Computed values

- CrWF6 (I4/m): r2SCAN+U volume per atom 14.7 A^3/atom
- BeFeF4 (I-4): r2SCAN+U (remark: the magnetic order is undecided) net magnetic moment μ 0.67 μ_B/atom
- KNiRuO4 (P-1): PBE+U net magnetic moment μ 0.00 μ_B/atom
- CeFeSi (I4_1md): DFT (r2SCAN) formation energy from the elements -0.36 eV/atom
- CuGaCl4 (P-42c): DFT (PBE) net magnetic moment μ 0.00 μ_B/atom
- HgCr2O4 (Fd-3m): DFT (r2SCAN) maximum local magnetic moment 2.47 μB, magnetization 0.85 T, energy of the lowest non-ferromagnetic order relative to the ferromagnetic state 1 meV per magnetic atom; vs expt.: ordered moment = 1.74 μB (for Cr, assuming a single magnetic phase, at a low temperature, by neutron diffraction, on a polycrystal)
- BaCmF6 (C2): DFT (r2SCAN) theoretical min. direct gap 0.48 eV
- YNi2Al3 (P6/mmm): DFT (PBE) net magnetic moment μ 0.00 μ_B/atom
- TlInCl2 (Pnma): DFT (r2SCAN) ε_elec from r2SCAN 5.42
- Li14Mg2Si3 (R3m): DFT (PBE) volume per atom 16.3 A^3/atom
- YCoBN (P4/nmm): DFT (PBE) formation energy from the elements -1.09 eV/atom
- LaGa6 (P4/nbm): DFT (r2SCAN) volume per atom 20.3 A^3/atom
- Mn3FeSnAs (Pmm2): DFT (r2SCAN) formation energy from the elements -0.14 eV/atom
- Ba3ZrO5 (Cm): hybrid DFT (HSE06) theoretical E_gap 4.47 eV
- NaMn2Si2 (I4/mmm): DFT (r2SCAN) net magnetic moment μ 0.00 μ_B/atom
- Sc5Mg2Rh2Cd3 (F-43m), no spin: DFT (r2SCAN) mass per unit volume 5.29 g/cm³, cohesive energy of the solid 3.56 eV/atom, DOS at the Fermi level 0.703 per eV per atom